Computed values

PBEsol predicts that cubic Ba2TiSnO6 (Fm-3m, No. 225) (at 8 GPa) has an atomic volume of 12.8 Å³/atom. MACE-MPA-0 (machine-learned potential) gives orthorhombic Sc3AlGaN5 (Imm2, No. 44) (+1.5% biaxial strain in the (010) plane) an atomic volume of 10.8 Å³/atom. PBEsol gives galena (PbS) (Fm-3m) (+1.5% uniaxial strain along [001]) a lowest zone-center optical phonon frequency (negative if imaginary) of 38.08 1/cm. PBE+U gives trigonal Ba3Sr2Cr5O14 (P-3m1, No. 164) a formation energy per atom of -2.63 eV per atom. CHGNet 0.3.0 (machine-learned potential) gives α-chromia (-1% biaxial strain in the (0001) plane) an atomic volume of 10.2 Å³/atom. When unstrained Cr2O3 (R-3c) is measured, the volume is 9.66 Å³/atom (diffraction). MACE-MPA-0 (machine-learned potential) predicts that PtCoGeSi (Pmn21) has a lowest zone-center optical phonon frequency (negative if imaginary) of 70.17 1/cm. r2SCAN predicts that NaV2TiF11 (C2/m) has a magnetization M of 0.00 μB per atom. r2SCAN predicts that trigonal MgCo6Si4Ge2 (P3m1, No. 156) has an atomic volume of 12.0 Å³/atom. HSEsol gives orthorhombic WMo2Si6 (C222, No. 21) (+1.5% biaxial strain in the (010) plane) a calculated band-gap energy of 0.46 eV. PBE predicts that hexagonal W3Co3Ge2Si (P-6, No. 174) (remark: doubtful: it includes the strain energy of another functional's geometry) has a formation energy per atom of -0.05 eV per atom. PET-OMat-S (machine-learned potential) gives Au3Cu5Sn8 (Pm) a lowest zone-center optical phonon frequency (negative if imaginary) of 37.66 1/cm. PBE0@PBE gives monoclinic tin dioxide (C2, No. 5) (+1% biaxial strain in the (001) plane) a calculated lowest direct bandgap of 4.748 eV. Experiment gives unstrained SnO2 (rutile, P42/mnm) a band gap of 3.7 eV. PBE gives a sheet of GaS (+1.5% uniaxial strain in its plane, at right angles to a shortest lattice vector) a nearest-neighbor distance averaged over all atoms of 2.374 Å, a thickness between the outermost atoms of 4.651 Å, a minimum distance from S to its nearest neighbors of 2.374 Å, a longest center-to-vertex distance in the S coordination polyhedron of 2.385 Å and an in-plane transverse strain of -0.343 %. PBE predicts that rhombohedral CaBi2SnO6 (R-3, No. 148) has an atomic volume of 15.6 Å³/atom. PBEsol predicts that monoclinic Co6PdNi (Pm, No. 6) (-1.5% biaxial strain in the (001) plane) has a magnetization M of 1.35 μB per atom. PBE+U predicts that trigonal La3Cr5PbO14 (P321, No. 150) has an a-axis lattice constant of 8.168 Å and a unit cell dimension c of 5.547 Å.